| Crystal | Space group | System | Method | Remark | Result | lab value |
|---|---|---|---|---|---|---|
| monoclinic Ba2LaAg5O6 | C2/m | - | HSE06@PBE | - | theoretical direct gap Eg,dir 2.337 eV | - |
| monoclinic TaNb5N6 | Cm | under biaxial strain of +3% in the (001) plane | PET-OMAD-S (machine-learned potential) | - | total energy per atom referenced to zero strain 31.85 meV atom⁻¹; mean in-plane normal stress in the tension-positive convention 15.57 GPa | - |
| matlockite (PbFCl) | - | - | PBEsol | - | total (electronic + ionic) dielectric constant 37 | - |
| HfSe2 | P42/mnm | - | PET-OMat-S+D3(BJ) (machine-learned potential) | - | lowest Γ-point phonon frequency excluding acoustic modes (imaginary reported as negative) -28.79 cm⁻¹ | - |
| trigonal BaSi2 | P-3m1 | - | PBE+D3 | - | lowest Γ-point phonon frequency excluding acoustic modes (imaginary reported as negative) 137.3 cm⁻¹ | - |
| tetragonal Pb3SnRu2O9 | P4/mmm | - | PBEsol | - | V/N 13 Å³ per atom | - |
| hexagonal CoCu | P6_3/mmc | (0001) plane strained biaxially by +1.5%, remaining dimensions unchanged | LDA | - | mean density of states in a window of roughly ±0.2 eV centred on EF 0.986 states/eV per atom; average Fermi velocity 3.226 10⁵ m/s; spin polarization P close to the Fermi level -67.55 %; maximum atom-resolved spin moment 1.612 Bohr magnetons | - |
| tetragonal VTa2MoSi8 | P4/mmm | - | PET-OMat-S (machine-learned potential) | - | lowest Γ-point phonon frequency excluding acoustic modes (imaginary reported as negative) 84.41 cm⁻¹ | - |
| rhombohedral ordered MgS0.6Se0.4 | R3m | - | r2SCAN | - | effective mass of electrons 0.26 m_0 | - |
| orthorhombic MoP (molybdenum phosphide) | Cmcm | - | LAK | - | theoretical bandgap 0.0 eV | MoP (P-6m2): band gap = 0 eV (a metal, no gap) |
| Rb2PdF6 | Fm-3m | -3% biaxial strain in the (001) plane, other dimensions held | SevenNet-l3i5 (machine-learned potential) | - | total energy per atom referenced to zero strain 4.086 meV atom⁻¹; mean in-plane normal stress in the tension-positive convention -1.282 GPa | - |
| rhombohedral ordered Ge0.25Si0.75 | R3m | external pressure of 1.5 GPa | PBE | - | a-axis lattice constant 3.897 Å; lattice constant c 19.08 Å; calculated density 3.115 g cm⁻³; mean NN distance 2.370 Å; distance from silicon to the closest atom in its first coordination shell 2.354 Å; longest Si–neighbour distance in the first coordination sphere 2.417 Å | - |
| trigonal TaMoS2Te2 | P3m1 | under biaxial strain of +0.8% in the (0001) plane | PBE+D3(BJ) | - | V/N 21 Å³ per atom | - |
| TaNb5As2P4 | Imm2 | +1% uniaxial strain along [001] | SCAN | - | mean density of states in a window of roughly ±0.4 eV centred on EF 0.233 states/eV per atom | - |
| hexagonal SnReSe4 | P-6m2 | - | PBE | doubtful: it includes the strain energy of another functional's geometry | ΔEf 0.0 eV per atom | - |
| ScYGaN3 | Cm | on the lattice of ScInGaN3 | LDA | - | theoretical direct gap Eg,dir 2.344 eV | - |
| cubic calcium titanium oxide | Pm-3m | - | r²SCAN+rVV10 | - | K0 199 GPa | CaTiO3 (orthorhombic perovskite, Pnma): bulk modulus = 181 GPa (300 K, high-pressure XRD equation of state) |
| NiAs-type titanium arsenide | P6_3/mmc | under biaxial strain of +1.6% in the (0001) plane | PBE | - | mean density of states in a window of roughly ±0.2 eV centred on EF 0.823 states/eV per atom; average Fermi velocity 2.822 10⁵ m/s; total energy per atom referenced to zero strain 4.016 meV atom⁻¹; mean in-plane normal stress in the tension-positive convention 2.143 GPa | - |
| hexagonal ordered W0.5Mo0.5S2 | P-6m2 | - | rVV10 | - | calculated density 6.081 g cm⁻³; mean NN distance 2.438 Å; a-axis lattice constant 3.214 Å; lattice constant c 12.45 Å; mean bond length between the S site and its 3 nearest neighbours 2.438 Å | - |
| monoclinic ordered Mg0.5Zn0.5Cl2 | C2/m | under biaxial strain of +1.2% in the (100) plane | PBE+D3(BJ) | - | total energy per atom referenced to zero strain 1.476 meV atom⁻¹; mean in-plane normal stress in the tension-positive convention 1.058 GPa | - |
| Cd2As3I | C2/c | - | PBE | - | directionally averaged hole effective mass (harmonic mean) 0.527 m_0 | - |
| HfZr2S6 | - | free-standing 2D crystal | HSE06@PBE | - | theoretical direct gap Eg,dir 2.259 eV | - |
| orthorhombic ordered Zr0.5Ti0.5TaSi2 | Pmm2 | - | PET-OMAD-S (machine-learned potential) | doubtful: it relaxed to a cell whose proportions differ from the given one's by over 8% | K0 147 GPa | - |
| trigonal ordered GaSe0.75S0.25 | P3m1 | - | PBE+D3(BJ) | - | effective mass of electrons 0.14 m_0 | - |